Simulation summary

## Zr2Hf5C7 (C2/m)
MS2 results
remark: doubtful: it includes the strain energy of another functional's geometry
formation energy: -1.0 eV/atom

## GaInSe3 (R3c)
PBE results
mass per unit volume: 5.702 g/cm^3
nearest-neighbor distance averaged over all atoms: 2.580 angstrom
cell length a: 6.808 angstrom
unit-cell parameter c: 18.34 angstrom
mean Se-site bond distance (CN = 4): 2.735 angstrom

## ordered Hf0.6Zr0.4N (R-3m)
PBE results
remark: doubtful: it includes the strain energy of another functional's geometry
formation energy: -1.7 eV/atom

## BiMn2As (P-6m2)
RPBE results
density of states within about 0.2 eV of the Fermi energy: 0.615 states/eV per atom
⟨v_F⟩: 3.956 10⁵ m/s
near-E_F spin polarization: -21.87 %
largest atomic spin magnetic moment: 3.523 μB

## InLaGe (P-6m2)
PBE results
density of states within about 0.2 eV of the Fermi energy: 0.289 states/eV per atom
⟨v_F⟩: 4.755 10⁵ m/s

## CuPr2S4 (I4/mmm)
PBEsol results
cell length a: 4.347 angstrom
unit-cell parameter c: 14.92 angstrom
mass per unit volume: 5.579 g/cm^3
nearest-neighbor distance averaged over all atoms: 2.489 angstrom
shortest Pr–neighbor distance in the first coordination shell: 2.734 angstrom
longest Pr–neighbour distance in the first coordination sphere: 3.154 angstrom

## ordered CdS0.6Se0.4 (R3m)
MACE-MPA-0 (machine-learned potential) results
formation energy: -0.6 eV/atom

## InGa3Se4 (Cm)
rev-vdW-DF2 results
calculated min. direct gap: 0.432 eV

## AgO (I4_1/a)
LAK results
volume per atom: 14 Å³ per atom
experiment: volume = 13.31 Å³/atom (diffraction)

## CuAgSe (Cmcm), under +3.6% shear between [001] and [100]
PBEsol+U results
ΔE vs. the undeformed cell: 0.944 meV per atom
shear component of the stress tensor: 0.441 GPa

## TiMoCo2Al4 (Pmm2)
EAM (force field) results
Hill-averaged shear modulus G_H: 38.61 GPa
E_Hill: 102.8 GPa

## SnSi2C3 (Cm), (001) in-plane biaxial strain of +1.5%
PBE results
volume per atom: 13 Å³ per atom